PtNi7 in P-6m2 was studied in MACE-MPA-0 (machine-learned potential) (remark: without LO-TO splitting), where its top optical phonon equals 262 cm-1. Within rVV10, 1T-Gd2CCl2 is found to have an energy of formation of -1.65 eV/atom. Within DFT-r2SCAN, BaSrZr2O6 in Imm2 (+1% uniaxial strain along [100]) (remark: doubtful) is found to have a hole mass (harmonic mean over directions) of 2.390 m_e. As4Te5 in P21/m was studied in TASK, where its calculated band gap equals 1.41 eV. Within HSE03, SrMoS3 in Pm-3m is found to have a volume of 21.2 Å³/atom. Within mBEEF, Hg3S2Te in Cc (P1 order) (remark: doubtful: it includes the strain energy of another functional's geometry) is found to have an energy of formation of -0.17 eV/atom. Within HSEsol, Cs2TlCrF6 in Fm-3m is found to have a Poisson's ratio (Hill average) of 0.338, a longitudinal speed of sound in a polycrystal of 3.308 km/s, a transverse speed of sound in a polycrystal of 1.638 km/s and an elastic Debye temperature of 205.7 K. AsTe in Fm-3m (-1% uniaxial strain along [001]) was studied in DFT (LDA), where its volume equals 25.2 Å³/atom. InGeS3 in C2/m (at 0.5 GPa) was studied in SOGGA, where its mean electron mass equals 0.29 m_e. Within DFT-HSE06, WSn3S4Se4 in Pm is found to have a calculated band gap of 0.00 eV. YTaPb in P4/nmm (on the lattice of YTaGe) was studied in DFT-r2SCAN, where its density of states within about 0.2 eV of the Fermi level equals 0.793 states/eV per atom. Within HLE16, half-Heusler TiNiGe in F-43m (+2.4% uniaxial strain along [111], other dimensions held) is found to have a hole mass (harmonic mean over directions) of 1.082 m_e. C2N2S3 in Pnma was studied in evGW0@r2SCAN, where its calculated band gap equals 5.53 eV. Within rVV10, C10H6Cl2N2O4 in P-1 is found to have a volume of 11.5 Å³/atom. As measured, it has a volume of 12.24 Å³/atom (250 K, diffraction). Na2LiCu3Si6 in R32 was studied in WC, where its calculated band gap equals 0.00 eV. CuAg2Sn4 in C2/m was studied in DFT-PBEsol, where its volume equals 21.4 Å³/atom. TiIrSi in Pnma was studied in DFT-r2SCAN, where its volume equals 14.5 Å³/atom. Within vdW-DF2, Al2Te3 in I41md is found to have a hole mass (harmonic mean over directions) of 0.448 m_e. NaLi2MoO4 in P-421m was studied in DFT (LDA) (remark: doubtful: it includes the strain energy of another functional's geometry), where its energy relative to the I-42m order equals 339.2 meV/atom. Within DFT-r2SCAN, MgHgPbSnTe4 in P2/m is found to have a mean distance from the Hg site to its 6 nearest neighbours of 3.068 Å. Within DFT-PBEsol, Cd2Zn2SSe3 in P3m1 (remark: without LO-TO splitting) is found to have a top optical phonon of 310 cm-1. Y3LuC3 in Cc (on the lattice of LuSc3C3) was studied in DFT-HSE06, where its calculated band gap equals 0.32 eV. Within DFT-r2SCAN, PtRhNiAl3 in I4/mmm is found to have a lattice constant a of 4.094 Å, a lattice constant c of 18.76 Å, a density of 9.242 g/cm³ and a mean distance to the nearest neighbour of 2.548 Å. Within WC, Fe6AlGe in P-6m2 (no spin) (remark: doubtful: it includes the strain energy of another functional's geometry) is found to have an energy relative to the ferromagnetic start of 239.5 meV per Fe atom. Within MGGAC, Ir4Pd5 in I4/mmm is found to have a density of states within about 0.2 eV of the Fermi level of 1.054 states/eV per atom. MoPd4 in R-3m was studied in DFT-r2SCAN, where its calculated band gap equals 0.00 eV. La2InTe in R-3m was studied in DFT-r2SCAN, where its density equals 6.157 g/cm³, its mean distance to the nearest neighbour equals 3.277 Å, its lattice constant a equals 4.447 Å, its lattice constant c equals 24.58 Å and its mean distance from the In site to its 6 nearest neighbours equals 3.300 Å. Within DFT-r2SCAN, RhCuIn3 in I4mm is found to have a volume of 18.6 Å³/atom. Within DFT-PBEsol, ScTi3Si2 in Fmm2 is found to have a calculated band gap of 0.00 eV. Within DFT-r2SCAN, RbCuC2 in P42/mmc is found to have an energy of formation of 0.17 eV/atom. Within DFT-r2SCAN, epsilon-Bi2O3 (-1.2% biaxial strain in the (001) plane) is found to have a longest distance from O to its first shell of neighbours of 2.673 Å and a strain normal to the (001) plane of 0.355 %. Fe3InSn2 in P6/mmm was studied in DFT-PBEsol (remark: not the ground state), where its density of states within about 0.2 eV of the Fermi level equals 0.600 states/eV per atom, its spin polarisation near the Fermi level equals -29.84 %, its shear modulus (Hill average) equals 67.19 GPa, its Young's modulus (Hill average) equals 169.6 GPa, its elastic constant C11 equals 221.2 GPa and its elastic constant C12 equals 93.30 GPa.